{"formula": "LiAlGe2P4", "sg": "I-4", "xc": "r²SCAN+rVV10", "formation energy [eV/atom]": -0.35}
{"formula": "Li2RuSi", "sg": "F-43m", "xc": "r2SCAN meta-GGA", "formation energy [eV/atom]": -0.33}
{"formula": "Fe2P", "sg": "P-62m", "xc": "r2SCAN meta-GGA", "net magnetic moment [μB/atom]": 1.05, "expt.": "net moment 0.98 μB/atom (by magnetisation measurements, on a single crystal)"}
{"formula": "Th(PO4)I", "sg": "P21/c", "xc": "r²SCAN+rVV10", "density [g/cm³]": 5.53}
{"formula": "Ag2GaAlTe4", "sg": "I-4", "xc": "HSE06 hybrid DFT", "calculated least direct gap [eV]": 1.59}
{"formula": "Sc2ON", "sg": "I41/amd", "xc": "r2SCAN meta-GGA", "net magnetic moment [μB/atom]": 0.00}
{"formula": "Cs3CoBr5", "sg": "I4/mcm", "xc": "DFT (PBE)", "volume [Å³/atom]": 41.6, "expt.": "volume 37.39 Å³/atom (diffraction)"}
{"formula": "LaAuAl", "sg": "P-6m2", "xc": "r2SCAN meta-GGA", "density [g/cm³]": 8.26, "energy above competing phases [meV/atom]": 38, "states at Fermi level [per eV per atom]": 0.80}
{"formula": "ordered Ba0.5Ca0.5P3", "sg": "P1", "xc": "HSE06 hybrid DFT", "calculated least direct gap [eV]": 0.80}
{"formula": "Li4GeO3(O2)", "sg": "C2/m", "xc": "HSE06 hybrid DFT", "calculated least direct gap [eV]": 4.35}
{"formula": "Ta2MoOs", "sg": "Fm-3m", "xc": "phonons alone in PBEsol, at 300 K", "mean free path of electrons at 300 K [nm]": 28.6}
{"formula": "K2AgF6", "sg": "C2/m", "xc": "r2SCAN meta-GGA", "density [g/cm³]": 3.72, "energy above competing phases [meV/atom]": -52, "cohesive energy [eV/atom]": 3.11}